DFT results

According to DFT-PBEsol, MnTaNbO₆ (space group P4₂nm, tetragonal) (at the lattice parameters of MgTaNbO₆) has a largest atomic spin magnetic moment of 4.252 μB.
At the DFT-PBE level, a 2D sheet of molybdenum ditelluride (MoTe₂) shows a mean in-plane stiffness (2D Young's modulus) of 78.35 N/m.
According to DFT-r2SCAN, SnSi₃ (space group R3m, rhombohedral) (+1.5% uniaxial deformation along [112̄0]) (remark: without LO-TO splitting) has a top zone-centre optical mode of 472 1/cm.
According to DFT-r2SCAN, betaII-lithium orthovanadate (remark: doubtful) has a direction-averaged hole mass mh (harmonic mean) of 2.986 mₑ.
According to DFT-HSE06, Sn₄S₇Te (space group R3m, rhombohedral) (+1% equibiaxial strain in (0001)) has a calculated smallest direct gap of 0.995 eV.
When NbH2 (Fm-3m) is measured, the volume is 7.92 Å³/atom (diffraction). At the DFT-r2SCAN level, fcc niobium dihydride shows an average volume per atom of 8 Å3/atom.
At the PBE+U level, LaCoSi₂O₇ (space group Cmme, orthorhombic) shows a largest atomic spin magnetic moment of 1.990 μB.
According to HSE06@PBE, Na₂ZnBr₄ (space group Pnma, orthorhombic) (-0.75% equibiaxial strain in (001)) has a calculated smallest direct gap of 5.014 eV.